1. FeB-type HfSi: rev-vdW-DF2 electronic density of states near the Fermi level (within about 0.2 eV) 0.231 states/eV per atom
2. CuGaSSe (Cc), -2.4% biaxial strain in the (100) plane: GGA-PBE unit-cell parameter a 7.863 Å, b lattice parameter 7.649 Å, c-axis length 6.561 Å, theoretical density 4.972 g/cc, mean NN distance 2.328 Å, shortest Se nearest-neighbour distance 2.426 Å
3. PdNiSi$_{2}$ (Pmm2): GGA-PBEsol unit-cell parameter a 3.161 Å, b lattice parameter 3.299 Å, c-axis length 14.61 Å, theoretical density 7.235 g/cc, mean NN distance 2.343 Å, shortest Pd nearest-neighbour distance 2.404 Å
4. Co$_{2}$SbAsS$_{2}$ (P2$_{1}$), -1.6% biaxial strain in the (001) plane: GGA-PBE direction-averaged hole mass m$_{h}$ (harmonic mean) 0.496 m₀, strain energy E$_{s}$ 8.248 meV/atom, mean in-plane stress (negative in compression) -5.345 GPa
5. BIBO (BiB$_{3}$O$_{6}$), -2.4% uniaxial strain along [001]: GGA-PBE (remark: doubtful: it relaxed to a cell whose proportions differ from the given one's by over 8%) lowest zone-centre optic mode frequency (negative when imaginary) 108.8 cm-1, ⟨ε$_{∞}$⟩ 3.382, directionally averaged long-wavelength refractive index 1.839; vs observed: unstrained BiB3O6 (C2): refractive index 1.9518 (at 589 nm, greatest principal value); unstrained BiB3O6 (monoclinic, C2): electronic permittivity 2.9 (single crystal, along b, 300 K, polarized IR reflectivity)
6. RbC8 (Fddd), at 8 GPa: r²SCAN (remark: doubtful) electronic density of states near the Fermi level (within about 0.4 eV) 0.163 states/eV per atom
7. HfO$_{2}$ (P3$_{1}$21): DFT-LDA static dielectric constant ε$_{0}$ 4.4; vs observed: HfO2 (phase not stated): static permittivity 25 (298 K)
8. Cu$_{4}$SeTe$_{3}$ (P-6m2): PET-OMat-S (machine-learned potential) E$_{form}$ 0.01 eV/atom
9. calcite-type GaBO3 (R-3c): GGA-PBEsol E$_{form}$ -2.20 eV/atom
10. InAlSb$_{2}$ (P3m1), -1% biaxial strain in the (0001) plane: GGA-PBEsol strain perpendicular to the (0001) plane 0.524 %
11. Hg$_{2}$CrO$_{4}$ (I4/mmm): GGA-PBE E$_{form}$ -0.75 eV/atom
12. rutile-type PdF$_{2}$ (P4$_{2}$/mnm): MACE-MPA-0 (machine-learned potential) (remark: without LO-TO splitting) highest phonon wavenumber at q = 0 (without LO–TO splitting) 340 cm-1
13. CeRu4P12 (Im-3), at 2 GPa: MACE-MPA-0 (machine-learned potential) (remark: without LO-TO splitting) highest phonon wavenumber at q = 0 (without LO–TO splitting) 419 cm-1
14. Nb2WMo (Cmm2): GGA-PBE unit-cell parameter a 3.227 Å, b lattice parameter 4.583 Å, c-axis length 9.148 Å, theoretical density 11.43 g/cc, mean NN distance 2.750 Å, shortest Mo nearest-neighbour distance 2.706 Å
15. YCo$_{4}$Al$_{4}$Sn$_{4}$ (I4/mmm): GGA-PBE net magnetization 0.00 Bohr magnetons per atom
16. FeNbSe$_{4}$ (P-6m2): rev-vdW-DF2 E$_{form}$ -0.55 eV/atom
17. B2AlAs3 (Imm2): SevenNet-l3i5 (machine-learned potential) incompressibility 76 GPa
18. K$_{2}$PbO$_{3}$ (Cmcm): GGA-PBEsol (remark: doubtful) direction-averaged hole mass m$_{h}$ (harmonic mean) 2.073 m₀
19. Sc$_{2}$AlN$_{3}$ (Cm): GGA-PBEsol calculated band gap 1.26 eV
20. NbMoRu$_{6}$ (P4/mmm), +3% biaxial strain in the (001) plane: rev-vdW-DF2 atomic volume 14.7 Å³/atom
21. Ga$_{2}$AlN$_{2}$Sb (P3m1): GGA-PBEsol E$_{form}$ -0.46 eV/atom
22. Pt$_{2}$PdNiSi$_{4}$ (Pm), +3.6% shear strain between [100] and [010]: LAK electronic density of states near the Fermi level (within about 0.2 eV) 0.271 states/eV per atom, strain energy E$_{s}$ 3.701 meV/atom, σ$_{shear}$ 2.281 GPa
23. GeSi$_{3}$C$_{4}$ (P3m1): GW (G₀W₀@PBEsol) calculated direct gap E$_{g}$,dir 4.202 eV
24. Ti$_{2}$CuZnSi$_{4}$ (P-4m2): PET-OMAD-S (machine-learned potential) atomic volume 13.6 Å³/atom
25. In4GaAlP6 (Pm), +3% uniaxial strain along [100]: HSE06@PBE calculated band gap 1.34 eV
26. MnOsPtGa (R3m): PET-OMat-S (machine-learned potential) Hill shear modulus 71.56 GPa, isotropic Young's modulus in the Voigt–Reuss–Hill (VRH) scheme 192.1 GPa, elastic tensor component C$_{11}$ 326.3 GPa, elastic tensor component C$_{12}$ 153.4 GPa, elastic tensor component C$_{13}$ 128.7 GPa, elastic tensor component C$_{33}$ 352.5 GPa
27. wurtzite MgTe (P6$_{3}$mc), at 2 GPa: PBE+D3(BJ) calculated band gap 2.80 eV; vs observed: MgTe (β, wurtzite, P63mc) at ambient pressure: band gap 3.49 eV (direct)
28. Cs$_{2}$Ge$_{2}$Br$_{3}$I$_{3}$ (Cm), -3.6% biaxial strain in the (001) plane: GGA-PBEsol mean in-plane stress (negative in compression) -1.854 GPa
29. Zn$_{5}$S$_{4}$Se (Cm): MACE-MPA-0 (machine-learned potential) Hill shear modulus 30.25 GPa, isotropic Young's modulus in the Voigt–Reuss–Hill (VRH) scheme 78.99 GPa, ν$_{VRH}$ 0.306, longitudinal wave speed c$_{L}$ in a polycrystal 5.044 km s⁻¹, transverse sound velocity v$_{t}$ of the polycrystalline aggregate 2.668 km s⁻¹, Θ$_{D}$ (elastic) 322.5 K
30. ZrHfO$_{4}$ (P-4m2), at 6 GPa: r²SCAN (remark: doubtful) direction-averaged hole mass m$_{h}$ (harmonic mean) 1.198 m₀
31. CoGeSb (Pbca): GGA-PBE highest spin magnetic moment among all atomic sites 0.000 μ_B
32. galena (PbS), started as rocksalt: r2SCAN+rVV10 atomic volume 26.2 Å³/atom; vs observed: volume 25.86 Å³/atom (120 K, diffraction)